First-principles data

Task: estimate the DFT (r2SCAN) result for monoclinic NaCr2O4 (C2/m, No. 12).
Answer: heat of formation -2.22 eV/atom

Q: What does hybrid DFT (HSE06) give for triclinic CuZrTe2Cl6 (P-1, No. 2)?
A: The computed minimum direct band gap is 1.56 eV.

Q: What does r2SCAN+U give for tetragonal CoF3 (I41/amd, No. 141)?
A: The mean atomic volume is 16.3 Å³/atom.
In experiments on CoF3 (R-3c), the volume is 12.09 Å³/atom (diffraction).

Q: What does r2SCAN+U give for monoclinic La2CoCrO6 (P21/c, No. 14)?
A: The mean atomic volume is 11.5 Å³/atom.